First-principles data

crystal & symmetry & system & observed & functional & remark & calculated VBM–CBM gap [eV] \\
\hline
trigonal LaHfSbO$_{6}$ & P312, #149 & - & - & DFT (r2SCAN) & - & 4.09 \\
Au2CdSiS3Te & Cm & - & - & DFT-PBEsol & doubtful: it relaxed to a cell whose proportions differ from the given one's by over 8% & 0.08 \\
tetragonal Pd$_{2}$CuIn & P4/mmm, #123 & - & - & HSE03 & - & 0.00 \\
hexagonal Gd$_{2}$In & P6$_{3}$/mmc, #194 & - & - & HISS & - & 0.00 \\
tetragonal SrPb$_{2}$SnO & P4/mmm, #123 & - & - & SCAN+rVV10 & - & 0.00 \\
tetragonal KCd$_{2}$AlSe$_{4}$ & I$\bar{4}$, #82 & pressurized to 2 GPa & - & DSH & - & 2.62 \\
orthorhombic BeZn$_{3}$S$_{2}$Se$_{2}$ & Cmm2, #35 & biaxially strained by +0.5% in the (001) plane & - & DFT (r2SCAN) & - & 2.70 \\
hexagonal TiRhSn & P6$_{3}$/mmc, #194 & - & - & DFT (LDA) & - & 0.00 \\
cubic PtMn & Pm$\bar{3}$m, #221 & at the lattice parameters of NiMn & unstrained PtMn (P4/mmm): band gap 0 eV (metallic, no gap) & HSE12 & - & 0.00 \\
cubic TaPt$_{3}$ & Pm$\bar{3}$m, #221 & - & - & HSE12 & - & 0.00 \\
monoclinic Y$_{2}$ScPt$_{6}$Pd$_{3}$ & C2/m, #12 & - & - & hybrid DFT (HSE06) & - & 0.00 \\
orthorhombic TaPd$_{2}$ & Immm, #71 & +3.6% (001) biaxial strain, out-of-plane dimension fixed & - & DFT (LDA) & - & 0.00 \\
orthorhombic MnIrRhSn & Pmmm, #47 & at the lattice parameters of MnCoIrSn & - & PBEsol+SOC & - & 0.00 \\
SbN2SeS & C2/m & - & - & r²SCAN+D3(BJ)+SOC & - & 0.00 \\
trigonal Al$_{2}$PAs & P3m1, #156 & -1.5% axial strain in the [0001] direction & - & DD-r²SCANH & - & 2.58 \\
rhombohedral CsRbHCl & R3m, #160 & +1.6% (0001) biaxial strain, out-of-plane dimension fixed & - & DFT (r2SCAN) & - & 3.61 \\